tetragonal Sr3Sn2 in P4/mbm, tetragonal | r2SCAN | net spin magnetisation including spin-orbit coupling: 0.37 μB per formula unit
tetragonal HfZn2Si in P4/mmm, tetragonal | r2SCAN | Hf–Si nearest-neighbor distance: 2.74 Å | shortest Zn–Zn distance: 2.74 Å
rhombohedral Ag4BiP10 in R3m, rhombohedral | r2SCAN | shortest P–P distance: 2.18 Å | Ag–P nearest-neighbor distance: 2.48 Å | Bi–P nearest-neighbor distance: 2.81 Å
tetragonal La2Pt4Zn3In in P-4m2, tetragonal | r2SCAN | optical reflectivity R at 450 nm: 44 % | optical reflectivity R at 550 nm: 49 % | optical reflectivity R at 633 nm: 58 % | optical reflectivity R at 650 nm: 59 %
tetragonal Ba2Ag3InBi4 in P-4m2, tetragonal | r2SCAN+rVV10 | formation energy: -0.46 eV per atom
Sc3Mg3Ag2 in Pmmm | r2SCAN | real part of the dielectric constant at a wavelength of 633 nm: -3.8 | absorptive part ε_2 of the complex permittivity for 633 nm light: 13
tetragonal Y2MgZn2 in P4/mbm, tetragonal | r2SCAN | shortest Zn–Zn distance: 2.71 Å | Y–Zn nearest-neighbor distance: 2.98 Å | Mg–Zn nearest-neighbor distance: 3.04 Å
C3H5ClN4O4 in P21/c | HSE06 | calculated energy gap: 3.26 eV
hexagonal SrRh3Si2 in P6/mmm, hexagonal | r2SCAN | optical reflectivity R at 450 nm: 51 % | optical reflectivity R at 550 nm: 62 % | optical reflectivity R at 633 nm: 61 % | optical reflectivity R at 650 nm: 62 %
quadruple perovskite LuCu3Fe4O12 | r2SCAN+U | V/N: 9.9 Å³/atom; vs experimental value: volume = 9.74 Å³/atom (300 K, diffraction)
SrAlF5 in C2/c | r2SCAN | m_h* (6° from a): 9.0 mₑ | b-axis hole mass m_h,b: 18 mₑ | m_h at 6° to the (001) plane normal: 34 mₑ
Zr4TaAl3 in I4/mcm | r2SCAN | average Bader volume of Zr: 17.8 Å³ | average Bader volume of Ta: 22.3 Å³ | average Bader volume of Al: 22.0 Å³